orthorhombic Fr2CuAgS4 (Amm2)
functional: DFT-PBEsol
average volume per atom: 36.6 A^3/atom

tetragonal ZrTiGe2Te2 (P4mm)
functional: DFT-HSE06
remark: without LO-TO splitting
highest optical phonon frequency at Γ: 284 cm^-1

monoclinic HfTiVSi6 (Cm)
functional: DFT (LDA)
remark: doubtful: it includes the strain energy of another functional's geometry
formation energy from the elements: -0.41 eV per atom

Sc2TeS (R3m)
functional: DFT-HSE06
K0: 89 GPa

tetragonal MgAl2GeN4 (I-42m), +3% biaxial strain in the (100) plane, other dimensions held
functional: AM05
calculated band-gap energy: 2.73 eV

rhombohedral BaZrP2 (R-3m)
functional: DFT (LDA)
lowest optical phonon frequency at Γ (imaginary shown as negative): 105.7 cm^-1

tetragonal AlGaN2 (P-4m2), 2 + 2 superlattice
functional: DFT-r2SCAN
crystal density: 4.745 g cm⁻³
average nearest-neighbour interatomic distance: 1.912 angstrom
a-axis lattice constant: 3.140 angstrom
c-axis lattice parameter: 8.854 angstrom
average bond length from Al to its 4 closest atoms: 1.896 angstrom
average bond length from Ga to its 4 closest atoms: 1.946 angstrom

monoclinic HfPbGe2O8 (P2/m)
functional: DFT-PBEsol
remark: without LO-TO splitting
highest optical phonon frequency at Γ: 782 cm^-1

monoclinic MgPb2SnSe2S2 (P2/m)
functional: vdW-DF3-opt1
remark: doubtful: the cell and its end members may not have kept one structure
MgPb2SnS4–MgPb2SnSe4 mixing energy (P2/m endmembers as reference): 18.63 meV per atom

monoclinic AlGaO2 (Cc)
functional: DFT-r2SCAN
formation energy from the elements: -2.21 eV per atom

orthorhombic La2Au3Ga (Pmm2), on the lattice of Sr2Au3Ga
functional: optB86b-vdW
electronic DOS in a window of about ±0.2 eV centered on the Fermi energy: 0.717 states/eV per atom

tetragonal AgCuZnTiSe4 (I-4)
functional: PET-OMat-S (machine-learned potential)
G_VRH: 13.75 GPa
Hill Young's modulus EH: 38.14 GPa
elastic constant C11: 69.99 GPa
elastic constant C12: 51.29 GPa
elastic constant C13: 49.60 GPa
elastic constant C33: 66.90 GPa

tetragonal Cs2BaCl2Br2 (I4/mmm)
functional: DFT-r2SCAN
calculated min. direct gap: 4.923 eV

tetragonal MgCa4O5 (I4/m)
functional: DFT-HSE06
calculated band-gap energy: 5.69 eV

Heusler ZrRu2Sn, -1% biaxial strain in the (001) plane
functional: HISS
remark: doubtful
calculated band-gap energy: 0.75 eV

monoclinic Sc4CO (P2/m)
functional: DFT-r2SCAN
remark: doubtful: the cells may differ in a second way, such as a distortion that only some of them made, so their differences needn't come from the stated change
electronic DOS in a window of about ±0.2 eV centered on the Fermi energy: 0.888 states/eV per atom
Drude ħω_p (rms average over x, y and z): 2.838 eV
direction-averaged resistivity scaling figure of merit (ρ0λ): 15.91 10⁻¹⁶ Ω m²

trigonal GeSi2 (P-3m1), +1.5% biaxial strain in the (0001) plane
functional: Tersoff (force field)
average volume per atom: 21.3 A^3/atom

YSeCl (F-43m)
functional: SevenNet-0+D3(BJ) (machine-learned potential)
G_VRH: 16.68 GPa
Hill Young's modulus EH: 46.64 GPa
elastic constant C11: 147.2 GPa
elastic constant C12: 40.41 GPa
elastic constant C44: 5.57 GPa
ν (Hill average): 0.398

GaAl2In2BAs6 (Cm)
functional: r2SCAN+D3(BJ)
formation energy from the elements: -0.29 eV per atom

cubic WMn2Si (Fm-3m)
functional: DFT-r2SCAN
average volume per atom: 11.9 A^3/atom

hexagonal ZrSi2 (zirconium disilicide) (P6_422)
functional: DFT-r2SCAN
ab-plane electron-phonon resistivity at room temperature: 23.40 micro-ohm cm
e-ph resistivity at room temperature (I ∥ c): 32.65 micro-ohm cm
electron-phonon coupling strength λ: 0.535
average distance an electron travels between collisions at room temperature: 5.658 nm
expt.: ZrSi2 (Cmcm): resistivity = 35 μΩ cm; ZrSi2 (phase not stated): resistivity = 35 μΩ cm (single crystal, high-purity bulk)

fluorite-type cobalt disilicide, +2% biaxial strain in the (001) plane, other dimensions held
functional: DFT-r2SCAN
average nearest-neighbour interatomic distance: 2.332 angstrom
shortest Co–neighbor distance in the first coordination shell: 2.332 angstrom
maximum first-shell bond length around cobalt: 2.332 angstrom

Ba2CaSiO5 (P-42m)
functional: DFT-HSE06
remark: doubtful: it includes the strain energy of another functional's geometry
Ba3SiO5–Ca3SiO5 mixing energy (P-43m endmembers as reference): 56.75 meV per atom

trigonal RuCoNiAl3 (P3m1)
functional: optPBE-vdW
formation energy from the elements: -0.65 eV per atom

orthorhombic Ir6Zn3ZrAl2 (Immm), +1.5% biaxial strain in the (100) plane, other dimensions held
functional: DFT-HSE06
electronic DOS in a window of about ±0.4 eV centered on the Fermi energy: 0.181 states/eV per atom
strain energy: 10.52 meV per atom
average in-plane normal stress (+ tensile, − compressive): 7.631 GPa

monoclinic LiVF6 (C2/m), +2.4% uniaxial strain along [001]
functional: r2SCAN+D3(BJ)
strain energy: 0.694 meV per atom
uniaxial stress σ (positive in tension): 0.740 GPa

SnO2 (Pbca), +0.5% biaxial strain in the (001) plane
functional: DFT-HSE06
lowest optical phonon frequency at Γ (imaginary shown as negative): 65.74 cm^-1

M'-type gadolinium tantalate, -1% biaxial strain in the (001) plane
functional: DFT-r2SCAN
average volume per atom: 12.5 A^3/atom
expt.: unstrained GdTaO4 (P2/c): volume = 12.61 Å³/atom (diffraction)

trigonal CdTiWO6 (P312)
functional: DFT-HSE06
formation energy from the elements: -2.29 eV per atom

Al3PSb2 (I-4m2), at 3 GPa
functional: DFT-PBEsol
lowest optical phonon frequency at Γ (imaginary shown as negative): 51.39 cm^-1
Tr(κL)/3 at room temperature: 19.01 W/mK
lattice thermal conductivity perpendicular to the c axis at room temperature: 21.85 W/mK
isotopically pure lattice thermal conductivity κ_pure at room temperature, averaged over x, y and z: 19.19 W/mK

monoclinic Mg2CdZnTe4 (Cm)
functional: DFT-HSE06
crystal density: 4.642 g cm⁻³
average nearest-neighbour interatomic distance: 2.738 angstrom
a-axis lattice constant: 16.79 angstrom
unit-cell parameter b: 4.524 angstrom
c-axis lattice parameter: 7.846 angstrom
lattice parameter β (conventional cell): 117.8 deg

tetragonal AgSb (I4_1/amd)
functional: DFT-PBEsol
electronic DOS in a window of about ±0.2 eV centered on the Fermi energy: 0.448 states/eV per atom
Drude ħω_p (rms average over x, y and z): 6.537 eV
unscreened plasma energy in the basal plane: 5.831 eV
Drude plasma energy ħω_p along the c axis: 7.759 eV
direction-averaged resistivity scaling figure of merit (ρ0λ): 10.66 10⁻¹⁶ Ω m²
ρλ perpendicular to the c-axis: 12.87 10⁻¹⁶ Ω m²